{"formula": "cubic Ca3GaO", "sg": "Pm-3m, No. 221", "xc": "HSEsol", "volume per atom [Å³/atom]": 21.4}
{"formula": "rutile VO2", "case": "at p = 5 GPa", "xc": "LDA", "remark": "doubtful", "volume per atom [Å³/atom]": 9.2, "expt.": "VO2 (P42/mnm) at ambient pressure: volume 9.77 Å³/atom (diffraction)"}
{"formula": "hexagonal Cs6AgAuO2", "sg": "P-6m2, No. 187", "xc": "SevenNet-0 (machine-learned potential)", "volume per atom [Å³/atom]": 39.5}
{"formula": "Ag2CdSiS4", "sg": "I-42m", "xc": "PBEsol", "volume per atom [Å³/atom]": 21.5}
{"formula": "monoclinic Cu3Al2GaS6", "sg": "C2/m, No. 12", "xc": "PET-OMAD-S (machine-learned potential)", "volume per atom [Å³/atom]": 18.4}
{"formula": "trigonal TaWSe2Te2", "sg": "P3m1, No. 156", "case": "-1% (0001) biaxial strain", "xc": "rVV10", "volume per atom [Å³/atom]": 24.4}
{"formula": "rhombohedral YGaSe2", "sg": "R-3m, No. 166", "xc": "LDA", "volume per atom [Å³/atom]": 24.2}
{"formula": "tetragonal ZrNbGe", "sg": "I4/mmm, No. 139", "xc": "PET-OMat-S (machine-learned potential)", "volume per atom [Å³/atom]": 18.8}
{"formula": "tetragonal Mg2SnSiN4", "sg": "I-42m, No. 121", "case": "at p = 10 GPa", "xc": "r2SCAN-L", "volume per atom [Å³/atom]": 11.4}
{"formula": "sphalerite ZnSe", "case": "+3% axial strain in the [111] direction", "xc": "PBEsol+U", "volume per atom [Å³/atom]": 22.9, "expt.": "unstrained ZnSe (F-43m): volume 22.55 Å³/atom (diffraction)"}
{"formula": "tetragonal MgZn4Se5", "sg": "I-4m2, No. 119", "xc": "PET-MAD-S 1.6 (machine-learned potential)", "volume per atom [Å³/atom]": 23.4}
{"formula": "tetragonal Ge2C", "sg": "I-4m2, No. 119", "xc": "WC", "volume per atom [Å³/atom]": 15.1}
{"formula": "monoclinic LiCuIn2TeSe3", "sg": "Cm, No. 8", "xc": "PET-OMat-S (machine-learned potential)", "volume per atom [Å³/atom]": 27.5}
{"formula": "orthorhombic Ti4CoPd", "sg": "Cmmm, No. 65", "xc": "r2SCAN", "volume per atom [Å³/atom]": 15.0}
{"formula": "hexagonal KBeAs", "sg": "P-6m2, No. 187", "xc": "HSEsol", "volume per atom [Å³/atom]": 22.1}
{"formula": "trigonal CsNa2ScP2O8", "sg": "P-3m1, No. 164", "xc": "SevenNet-l3i5 (machine-learned potential)", "volume per atom [Å³/atom]": 14.2}
{"formula": "layered LiCoO2", "sg": "R-3m", "xc": "PBEsol+U", "volume per atom [Å³/atom]": 7.8, "expt.": "volume 8.06 Å³/atom (diffraction)"}
{"formula": "cubic NiSi2", "sg": "Fm-3m, No. 225", "case": "+3.6% (111) biaxial strain", "xc": "MACE-MPA-0 (machine-learned potential)", "volume per atom [Å³/atom]": 14.0, "expt.": "unstrained NiSi2 (Fm-3m): volume 13.17 Å³/atom (diffraction)"}
{"formula": "MoWN4", "sg": "Pmm2", "xc": "MS1", "volume per atom [Å³/atom]": 9.5}
{"formula": "tetragonal W5NbAl2", "sg": "P-4m2, No. 115", "xc": "r2SCAN", "volume per atom [Å³/atom]": 15.6}
{"formula": "tetragonal Sc3Ir2Zn", "sg": "P4/mmm, No. 123", "xc": "PBEsol", "volume per atom [Å³/atom]": 16.8}
{"formula": "monoclinic MgP4", "sg": "P2_1/c, No. 14", "xc": "PBEsol+D3", "volume per atom [Å³/atom]": 19.0, "expt.": "volume 19.46 Å³/atom (diffraction)"}
{"formula": "trigonal Ca2SnSe3", "sg": "P-3m1, No. 164", "xc": "r2SCAN", "volume per atom [Å³/atom]": 26.9}
{"formula": "orthorhombic BeHg3S2Se2", "sg": "Fmm2, No. 42", "case": "+2% (001) biaxial strain", "xc": "PBEsol", "volume per atom [Å³/atom]": 23.7}
{"formula": "TaMo3", "sg": "Immm", "xc": "HSE06", "volume per atom [Å³/atom]": 16.0}
{"formula": "tetragonal V4Pd", "sg": "I4/mmm, No. 139", "xc": "r2SCAN", "volume per atom [Å³/atom]": 13.6}
{"formula": "monoclinic InGa4Sb2P3", "sg": "Cm, No. 8", "xc": "HSE06", "volume per atom [Å³/atom]": 24.5}
{"formula": "orthorhombic MnPt5", "sg": "Cmmm, No. 65", "case": "+2% (010) biaxial strain", "xc": "r2SCAN", "volume per atom [Å³/atom]": 15.3}
{"formula": "monoclinic RbNaIn2Br4", "sg": "P2/m, No. 10", "xc": "r2SCAN", "volume per atom [Å³/atom]": 35.6}
{"formula": "tetragonal ScAg2GaS4", "sg": "I-4, No. 82", "xc": "LDA", "volume per atom [Å³/atom]": 21.4}
{"formula": "monoclinic NaHF", "sg": "C2/m, No. 12", "xc": "PBEsol", "volume per atom [Å³/atom]": 12.4}
{"formula": "cubic V6AgNi", "sg": "Pm-3, No. 200", "xc": "r2SCAN+SOC", "volume per atom [Å³/atom]": 13.3}